Computed values

r2SCAN meta-GGA gives orthorhombic Mn3B4 in Immm an a-axis lattice constant of 2.944 angstrom, a lattice parameter b of 3.009 angstrom and a lattice constant c of 12.886 angstrom. As measured, Mn3B4 (Immm) has a = 2.96, b = 3.032, c = 12.86 Å (diffraction, on the paper's own axes).

PBE0 predicts that YB6 in Pm-3m has an a-axis lattice constant of 4.080 angstrom. When it is measured, a = 4.08 Å (CaB6 type).

r2SCAN+D3 gives hcp Y in P63/mmc an a-axis lattice constant of 3.620 angstrom and a lattice constant c of 5.836 angstrom. Experimentally, Y (P63/mmc) has a = 3.645, c = 5.731 Å (α, hcp, 298 K).

revPBE gives tetragonal RbH2PO4 an a-axis lattice constant of 7.872 angstrom and a lattice constant c of 7.542 angstrom. When it is measured, a = 7.608, c = 7.296 Å (298 K).

BLYP gives zircon-type YAsO4 an a-axis lattice constant of 7.204 angstrom and a lattice constant c of 6.405 angstrom. In the lab, it shows a = 7.044, c = 6.248 Å (zircon).

HSE06 hybrid DFT gives NaLiHSiB3O8 in P21/c an a-axis lattice constant of 6.779 angstrom, a lattice parameter b of 13.852 angstrom, a lattice constant c of 7.729 angstrom and an angle β between lattice vectors a and c of 124.39 deg.

HSE06 hybrid DFT predicts that YAG (Al5Y3O12) has an a-axis lattice constant of 11.995 angstrom. When it is measured, a = 12.002 Å (garnet).

DFT-LDA gives Nb4AlC3 in P63/mmc an a-axis lattice constant of 3.106 angstrom and a lattice constant c of 23.965 angstrom. In experiments on it, a = 3.13, c = 24.12 Å.

LAK gives rhombohedral TbRbSe2 in R-3m an a-axis lattice constant of 4.280 angstrom and a lattice constant c of 23.848 angstrom. Measurements on it find a = 4.22, c = 23.631 Å (153 K, X-ray diffraction).

r2SCANh gives CeRhIn5 in P4/mmm an a-axis lattice constant of 4.672 angstrom and a lattice constant c of 7.560 angstrom. Experimentally, it has a = 4.638, c = 7.521 Å (tetragonal HoCoGa5-type, single crystal, 1.9 K, single-crystal neutron diffraction).

PBE+U predicts that TbFeO3 in Pnma has an a-axis lattice constant of 5.662 angstrom, a lattice parameter b of 7.720 angstrom and a lattice constant c of 5.341 angstrom. In the lab, it shows a = 5.33, b = 5.6, c = 7.65 Å (orthorhombic perovskite, single crystal, 300 K, Pbnm setting, x-ray diffraction, on the paper's own axes).

GGA-PBEsol predicts that ilmenite FeTiO3 in R-3 has an a-axis lattice constant of 5.020 angstrom and a lattice constant c of 13.860 angstrom. As measured, FeTiO3 (R-3) has a = 5.08, c = 14.03 Å (ilmenite).